Calculated properties

NaCl-type LaSe / r2SCAN+D3(BJ)-ATM / mean atomic volume: 28 Å3/atom [measured: volume 27.65 Å³/atom (diffraction)]
AgPd$_4$Sn (R3) / PBEsol / mean atomic volume: 16 Å3/atom
Hg2Zn6SeSTe6 (Cm) / SevenNet-l3i5 (machine-learned potential) / mean atomic volume: 29 Å3/atom
BaPdIn (P2$_1$3) / PET-OMat-S (machine-learned potential) / mean atomic volume: 32 Å3/atom